crystal; symmetry; system; functional; result; experiment
NbTaTi2Si4; Pmmm; -; r²SCAN; "unit-cell parameter a 3.566 Å; b lattice parameter 4.514 Å; cell parameter along the c axis 7.500 Å"; -
Au₃Sb₄Sn₂; P3̄m1; Ga_Sb (site 2 of 2), 25% Ga substitution; GGA-PBEsol; "unit-cell parameter a 4.677 Å; cell parameter along the c axis 11.57 Å; average bond length at the dopant site (4 nearest neighbors) 2.807 Å; relative change in volume per atom -4.312 %"; -
NbMoS4; P-6m2; Bi substituting for Mo, 1 in 4; PBE+D3(BJ); "unit-cell parameter a 3.328 Å; cell parameter along the c axis 11.82 Å; average bond length at the dopant site (6 nearest neighbors) 2.650 Å; relative change in volume per atom 5.459 %"; -
MoWNb₂O₈; Pmmm; -; GGA-PBEsol; "unit-cell parameter a 2.789 Å; b lattice parameter 6.962 Å; cell parameter along the c axis 6.985 Å"; -
β-ZnP₂; P2₁/c; Ag_Zn (site 1 of 2), 12.5% Ag substitution; GGA-PBE; "unit-cell parameter a 9.043 Å; b lattice parameter 7.358 Å; cell parameter along the c axis 7.489 Å; average bond length at the dopant site (4 nearest neighbors) 2.481 Å; relative change in volume per atom 0.746 %"; -
AlTaTiC; P3̄m1; Zn_Al, 1 of 8 replaced; GGA-PBE; "unit-cell parameter a 3.082 Å; cell parameter along the c axis 13.86 Å; average bond length at the dopant site (12 nearest neighbors) 2.980 Å; relative change in volume per atom 0.108 %"; -
Pd4GeSi; P-6; -; GGA-PBE; "unit-cell parameter a 6.662 Å; cell parameter along the c axis 6.981 Å"; -
zincblende Si₀.₅Sn₀.₅; -; As_Sn, 1 of 16 replaced; GGA-PBEsol; "unit-cell parameter a 5.983 Å; average bond length at the dopant site (4 nearest neighbors) 2.486 Å; relative change in volume per atom -0.715 %"; -
ZrOS; P2₁3; N_S, 1 of 8 replaced; GGA-PBEsol; "unit-cell parameter a 5.653 Å; average bond length at the dopant site (11 nearest neighbors) 2.804 Å; relative change in volume per atom -1.311 %"; -
IrRhPd2; C2/m; -; GGA-PBEsol; "unit-cell parameter a 8.994 Å; b lattice parameter 2.715 Å; cell parameter along the c axis 4.703 Å; volumetric mass density 14.92 g/cc; mean distance to the closest neighbouring atom 2.700 Å; conventional-cell β 100.0 degrees"; -
Mg₂GeSiN₄; Pc; -; LDA; "unit-cell parameter a 5.049 Å; b lattice parameter 5.351 Å; cell parameter along the c axis 8.212 Å"; -
SrCuSb; P63/mmc; -; r²SCAN; "unit-cell parameter a 4.513 Å; cell parameter along the c axis 8.898 Å"; a = 4.527, c = 8.752 Å (powder, X-ray diffraction)
ordered Sc₀.₂₅In₀.₇₅N; P4̄3m; -; GGA-PBEsol; unit-cell parameter a 4.951 Å; -
Mo2S3Se; Pm; -; r²SCAN+D3(BJ); "unit-cell parameter a 5.544 Å; b lattice parameter 3.204 Å; cell parameter along the c axis 6.524 Å"; -
BaPtP; P213; Te substituting for P, 12.5% Te; r²SCAN; "unit-cell parameter a 6.647 Å; average bond length at the dopant site (3 nearest neighbors) 2.735 Å; relative change in volume per atom 3.677 %"; -
InBiSe₃; -; 2D sheet, biaxial strain ε∥ = -0.8%; GGA-PBE; "unit-cell parameter a 4.068 Å; thickness excluding van der Waals radii 6.769 Å"; -
InCsO₂; P6₃/mmc; -; GGA-PBEsol; "unit-cell parameter a 3.416 Å; cell parameter along the c axis 13.22 Å; volumetric mass density 6.950 g/cc; mean distance to the closest neighbouring atom 2.433 Å; closest atom–atom distance 2.256 Å"; -
InGaPAs; Pmm2; S substituting for P, 1 in 8; GGA-PBEsol; "unit-cell parameter a 4.096 Å; b lattice parameter 4.079 Å; cell parameter along the c axis 5.789 Å; average bond length at the dopant site (4 nearest neighbors) 2.556 Å; relative change in volume per atom 1.037 %"; -
NaS₂; I4̄2d; As_S (4-fold site), 1 of 16 replaced; GGA-PBE; "unit-cell parameter a 9.783 Å; cell parameter along the c axis 11.94 Å; ⟨dNN⟩ at the dopant site 2.207 Å; relative change in volume per atom 1.966 %"; -
ordered Sb₂S₁.₅Te₁.₅; -; N_S (5-fold site) in a sheet, 1 of 6 replaced; GGA-PBE; "unit-cell parameter a 4.003 Å; b lattice parameter 7.658 Å; thickness excluding van der Waals radii 7.115 Å; average bond length at the dopant site (5 nearest neighbors) 2.773 Å; change in the in-plane area per atom 2.653 %"; -
Sn₄Si₄C₅Ge₃; Pm; -; r²SCAN; "unit-cell parameter a 6.363 Å; b lattice parameter 3.532 Å; cell parameter along the c axis 12.09 Å; conventional-cell β 90.01 degrees"; -
NiRuSi₂; Pmn2₁; Al_Si (site 2 of 2), 12.5% Al substitution; r²SCAN; "unit-cell parameter a 3.029 Å; b lattice parameter 5.488 Å; cell parameter along the c axis 6.197 Å; average bond length at the dopant site (8 nearest neighbors) 2.506 Å; relative change in volume per atom 0.952 %"; -
Ta₂LuYO₈; C2; W_Ta (site 1 of 2), 1 of 4 replaced; r²SCAN; "unit-cell parameter a 6.960 Å; b lattice parameter 10.91 Å; cell parameter along the c axis 5.054 Å; average bond length at the dopant site (4 nearest neighbors) 1.897 Å; relative change in volume per atom -0.015 %"; -
NbTaO₅; P2/m; Zr_Nb, 1 of 4 replaced; GGA-PBEsol; "unit-cell parameter a 3.858 Å; b lattice parameter 7.742 Å; cell parameter along the c axis 6.893 Å; average bond length at the dopant site (6 nearest neighbors) 2.077 Å; relative change in volume per atom 1.459 %"; -
CdLi₃Na₃Br₈; C2/m; -; GGA-PBEsol; "unit-cell parameter a 11.39 Å; b lattice parameter 11.40 Å; cell parameter along the c axis 7.973 Å"; -
CuGaI4; I-4; Ni substituting for Cu, 1 in 5; GGA-PBEsol; "unit-cell parameter a 6.183 Å; cell parameter along the c axis 11.15 Å; average bond length at the dopant site (4 nearest neighbors) 2.522 Å; relative change in volume per atom -0.039 %"; -
ordered Si₀.₅Sn₀.₂₅Ge₀.₂₅; P4̄m2; Al_Si, 12.5% Al substitution; GGA-PBE; "unit-cell parameter a 4.120 Å; cell parameter along the c axis 5.932 Å; average bond length at the dopant site (4 nearest neighbors) 2.565 Å; relative change in volume per atom 1.202 %"; -
Mo₆WC₇; P6̄m2; vanadium substitutional on Mo (site 1 of 3), 16.7% V substitution; r²SCAN; "unit-cell parameter a 2.907 Å; cell parameter along the c axis 19.60 Å; average bond length at the dopant site (6 nearest neighbors) 2.148 Å; relative change in volume per atom -1.434 %"; -
WMoGe2Si2; Amm2; -; GGA-PBE; "unit-cell parameter a 4.639 Å; b lattice parameter 4.647 Å; cell parameter along the c axis 8.073 Å; volumetric mass density 9.184 g/cc; mean distance to the closest neighbouring atom 2.646 Å; closest atom–atom distance 2.641 Å"; -
SiC; P3m1; B_C (site 5 of 5), 1 of 20 replaced; GGA-PBEsol; "unit-cell parameter a 3.086 Å; cell parameter along the c axis 12.69 Å; average bond length at the dopant site (4 nearest neighbors) 1.949 Å; relative change in volume per atom 1.084 %"; -
C14 Mn₂Ta; -; -; GGA-PBEsol; "unit-cell parameter a 4.747 Å; cell parameter along the c axis 7.792 Å; volumetric mass density 12.70 g/cc; mean distance to the closest neighbouring atom 2.475 Å; closest atom–atom distance 2.298 Å"; a = 4.86, c = 7.94 Å (MgZn2 type (C14))
NbWTe4; P-6m2; -; rev-vdW-DF2; "unit-cell parameter a 3.600 Å; cell parameter along the c axis 13.91 Å"; -